Computed values

formula, symmetry, case, method, remark, result, expt.
In4S2SeTe, -, "2D form, uniaxial strain ε_yy = +1%, y in-plane and ⊥ shortest lattice vector", PBEsol, -, hole mass (harmonic mean over directions) 0.293 m_e, -
Fe3Co2Ni7, Pmmm, -, PBE, -, magnetic moment 1.30 μB per atom, -
MoTe4W, P-6m2, -, PET-MAD-S 1.6+D3(BJ) (machine-learned potential), -, bulk modulus 35 GPa, -
3R-tungsten disulphide, -, -1% [0001] uniaxial strain, HSE06@PBE, -, theoretical smallest direct gap 2.438 eV, "unstrained WS2 (3R, R3m): smallest direct gap = 2.06 eV (77 K, A exciton transition energy, exciton binding not added)"
Ir2Pd2Si3Ge, Pm, -, PBE, -, density of states within about 0.2 eV of the Fermi level 0.190 states/eV per atom, -
Ti3TaSi4, Pmmm, -, MACE-MPA-0 (machine-learned potential), -, volume 14.8 Å³ per atom, -
Mo2SSe2Te, P3m1, -, GW (G0W0 from PBE), -, theoretical smallest direct gap 1.169 eV, -
Pd3PtRu2Si3, Amm2, under biaxial strain of -1% in the (001) plane, PBE, -, volume 14.4 Å³ per atom, -
Al3As2Sb, Imm2, -, PBEsol, doubtful, hole mass (harmonic mean over directions) 0.214 m_e, -
GaIn3S2Te2, P3m1, under biaxial strain of +0.75% in the (0001) plane, optB88-vdW, -, "energy relative to the unstrained cell 0.784 meV/atom; mean in-plane stress, positive in tension 0.550 GPa", -
GaInO3, Pnma, -, PBE, -, volume 11.0 Å³ per atom, GaInO3 (P63/mmc): volume = 11.42 Å³/atom (diffraction)
Ge2BiSb3S8, C222, -, PBE, -, volume 23.8 Å³ per atom, -